Crystal  Space group  System  Method  Remark  Result  experiment
Sn3Se4  C2/m  (110) facet, 11.5 Å film  r2SCAN+D3(BJ)-ATM  -  surface formation energy 0.3 J/m^2  -
Y4N2S2Se  C2/m  (010) surface, 7.6 Å film  HSE  -  mean nearest-neighbor separation 2.325 Å; height difference between the highest and lowest nuclei in the film 6.408 Å; separation of the closest pair of atoms 2.092 Å  -
GaPd2  P-1  -  r2SCAN+D3(BJ)  -  near-Fermi-level density of states (DOS, window half-width ≈ 0.4 eV) 0.287 states/eV per atom  -
AuMg7  Fm-3m  Li substituting for Mg (next to 12 Mg), 1 in 56  GGA-PBEsol  doubtful  near-Fermi-level density of states (DOS, window half-width ≈ 0.4 eV) 0.480 states/eV per atom  -
InRh2U2  P4/mbm  -  HSE  -  calculated energy band gap 0.0 eV  band gap = 0 eV (a metal, no gap)
Mo3TaTi  Fmm2  (010) facet, 9.1 Å film  N12  -  near-Fermi-level density of states (DOS, window half-width ≈ 0.2 eV) 1.064 states/eV per atom  -
GaZnPd2Sr  I-4m2  neutral native Ga interstitial, 25-atom cell, from the pure elements  LDA  doubtful: it includes the strain energy of another functional's geometry  E_f 0.1 eV  -
GaCu2AgSc4  R-3m  (10-10) facet, 6.7 Å film  HSE  -  work function 3.3 eV  -
ordered Mg0.5Zn0.5La  P4/mmm  -  HISS  -  calculated energy band gap 0.0 eV  -
Pd6TiSc  P4/mmm  Au substituting for Pd (next to 8 Pd and 4 Ti), 1 in 24  HSE  doubtful  near-Fermi-level density of states (DOS, window half-width ≈ 0.4 eV) 0.230 states/eV per atom  -
InPt2Y2  P4/mbm  (100) facet, 3.8 Å film  HSE  doubtful  near-Fermi-level density of states (DOS, window half-width ≈ 0.2 eV) 0.740 states/eV per atom  -
3R-silver indium oxide  -  Sb substituting for In, 1 in 7  optB88-vdW  doubtful: it includes the strain energy of another functional's geometry  substitution energy E_sub 1.3 eV  -
Al6Ag4Ca  P-6m2  Cd substituting for Ag (9-fold site), 1 in 12  PET-OMAD-S (machine-learned potential)  -  substitution energy E_sub 0.9 eV  -
PdCa3Ba  Pm-3m  Ni substituting for Pd, 1 in 8  AM05  doubtful: it includes the strain energy of another functional's geometry  substitution energy E_sub 1.7 eV  -
PtCa3Sr  Pm-3m  neutral Sr vacancy defect, 40-atom cell  HSE  -  near-Fermi-level density of states (DOS, window half-width ≈ 0.4 eV) 0.571 states/eV per atom  -
Al4BaSeS6  P1  far pair  DD-RSH-CAM  -  calculated largest eigenvalue gap in the neighborhood of the Fermi level 4.696 eV; calculated electronic gap between occupied and empty levels 4.696 eV  -
In3AuZr4  P4/mmm  Hf substituting for Zr (next to 8 In and 4 Zr), 1 in 16  r2SCAN+SOC  doubtful: it includes the strain energy of another functional's geometry  substitution energy E_sub 0.4 eV  -
Ta3Zr2Si4  P21/c  -  HSE  -  near-Fermi-level density of states (DOS, window half-width ≈ 0.4 eV) 0.277 states/eV per atom  -
HfIn2Cl2Br4  C2/m  (110) facet, 11.7 Å film  optB88-vdW  -  ionisation energy 6.7 eV  -
ordered Mg0.5Cd0.5S0.5Te0.5  R3m  (11-20) facet, 8.6 Å film  r2SCAN+D3(BJ)-ATM  -  EA 3.6 eV  -
HgLi2Br4  I-4  -  GGA-PBEsol  -  second-order elastic constant C44 7.31 GPa; Poisson's ratio (Hill) 0.321; longitudinal sound velocity vl (polycrystalline) 2.071 km/s; isotropic aggregate VS 1.064 km/s; θD^el 116.4 K  -
rubidium trichlorostannate  R-3  neutral Rb vacancy defect, 30-atom cell  vdW-DF2  -  net μ_spin per cell 0.984 μ_B; largest atomic spin magnetic moment 0.136 μ_B  -
InPtF6  C2/m  Ge substituting for In, 1 in 4  vdW-DF  -  near-Fermi-level density of states (DOS, window half-width ≈ 0.4 eV) 0.380 states/eV per atom  -
Hg3Zn3SeS3Te2  Cm  -  r²SCAN  -  CBM effective mass 0.06 mₑ  -